## ScBi3S6 [R-3]
DFT-r2SCAN results
polycrystalline shear modulus in the Voigt-Reuss-Hill approximation: 16.57 GPa
VRH Young's modulus: 44.67 GPa
elastic constant C11: 68.89 GPa
elastic constant C12: 27.53 GPa

## orthorhombic Y4CN [Imma, no. 74], (1 1 0) surface plane, 5.0 Å slab
DFT (LDA) results
density of states within about 0.2 eV of the Fermi energy: 0.859 states/eV per atom

## TiPdGe [P-6m2], (11-20) surface, 6.4 Å film
rMS-RPBEl results
remark: doubtful: it includes the strain energy of another functional's geometry
specific surface energy: 1.7 J/m^2

## monoclinic TiNiAl6 [C2/m, no. 12], (0 1 0) surface plane, 5.9 Å slab
DFT-PBEsol results
specific surface energy: 1.5 J/m^2

## tetragonal MgNb2Ir3 [P4/mmm, no. 123], (1 1 0) surface plane, 8.2 Å slab
r2SCAN+SOC results
vacuum work function: 4.5 eV

## wolframite-type ScNbO4 [P2/c], Fe substituting for Nb, 1 in 4
PBEsol+U results
total spin magnetic moment of the cell: 3 μB
maximum spin magnetic moment on a single atom: 2.699 μB

## BaPb2Ti3O9 [Pm], neutral O vacancy (site 4 of 9), 30-atom cell
DFT-PBEsol results
remark: doubtful: the moment doesn't fit the electron count, so bands are partly filled on this k-mesh
total spin magnetic moment of the cell: 0.656 μB
maximum spin magnetic moment on a single atom: 0.103 μB

## tetragonal CoAlGe [P4/nmm, no. 129]
DFT (LDA) results
density of states within about 0.4 eV of the Fermi energy: 0.626 states/eV per atom

## KCd4As3 [R-3m], S substituting for As (8-fold site), 1 in 12
PET-OMat-S (machine-learned potential) results
substitution energy: -0.5 eV

## tetragonal SrRhGa [P4/nmm, no. 129], (1 0 0) surface plane, 13.1 Å slab
DFT-r2SCAN results
vacuum work function: 2.9 eV

## orthorhombic Zr5Ge2Sb [Fmmm, no. 69], neutral Zr(Ge) defect, 32-atom host supercell
HSE12 results
density of states within about 0.4 eV of the Fermi energy: 0.543 states/eV per atom

## cubic ZnIn2 [Fm-3m, no. 225], Hg(In) defect, 1 out of 16
DFT-r2SCAN results
substitution energy: 0.1 eV

## orthorhombic ordered LaP0.8As0.2 [Immm, no. 71], (0 1 0) surface plane, 12.0 Å slab
DFT-r2SCAN results
⟨dNN⟩: 2.974 angstrom
vertical distance between the film's topmost and bottommost nuclei: 9.238 angstrom
shortest interatomic distance: 2.942 angstrom

## rhombohedral V2O3 [R-3, no. 148]
DFT-r2SCAN results
remark: doubtful: it relaxed to a cell whose proportions differ from the given one's by over 8%
volume: 11 Å³/atom
expt.: V2O3 (R-3c): volume = 9.91 Å³/atom (diffraction)

## trigonal PtSeTe [P3m1, no. 156]
TM results
density of states within about 0.4 eV of the Fermi energy: 0.359 states/eV per atom

## monoclinic Cs2SiH2F4 [C2/m, no. 12], (0 1 0) surface plane, 11.8 Å slab
DFT-HSE06 results
EA: 1.4 eV